DFT results

| compound | space group | case | method | remark | result | measured |
|---|---|---|---|---|---|---|
| yttrium rhodium hydride (YRhH6) | R-3m | - | HSE06 hybrid DFT | - | theoretical smallest direct gap 2.997 eV | - |
| Fr2HfH6 | P-3m1 | - | HSE06 hybrid DFT | - | theoretical smallest direct gap 3.318 eV; shear modulus (Hill average) 7.21 GPa; Young's modulus (Hill average) 17.90 GPa; elastic constant C11 27.26 GPa; elastic constant C12 9.12 GPa; elastic constant C13 5.80 GPa | - |
| CsHgNO3Cl2 | P63/mmc | - | WC | - | theoretical smallest direct gap 2.778 eV | band gap = 3.1 eV |
| ordered Sn0.125Si0.875 | I-42m | - | DFT (PBEsol) | - | theoretical smallest direct gap 0.514 eV | - |
| C2HgN2 | I-42d | - | MN12-SX | - | theoretical smallest direct gap 6.584 eV | - |
| calcium hafnium oxide (Ca4Hf3O10) | I4/mmm | - | HSE06 hybrid DFT | - | theoretical smallest direct gap 5.564 eV | - |
| TiSn2Se6 | R-3 | on the lattice of TiSn2S6 | HSE06+D3(BJ) | doubtful | theoretical smallest direct gap 0.799 eV | - |
| C13H10N4Te5 | C2 | +1.5% biaxial strain in the (010) plane | DFT-LDA | - | theoretical smallest direct gap 1.197 eV | - |
| CdB2O4 | I4/m | - | evGW@r2SCAN | - | theoretical smallest direct gap 6.698 eV | - |
| RaAgSF | P4/nmm | -1.5% uniaxial strain along [001] | HSEsol | - | theoretical smallest direct gap 2.166 eV | - |
| ScO2 | C2/m | - | r2SCAN meta-GGA | - | theoretical smallest direct gap 4.079 eV | - |
| BaLaPSe | R3m | - | DD-RSH-CAM | - | theoretical smallest direct gap 1.786 eV | - |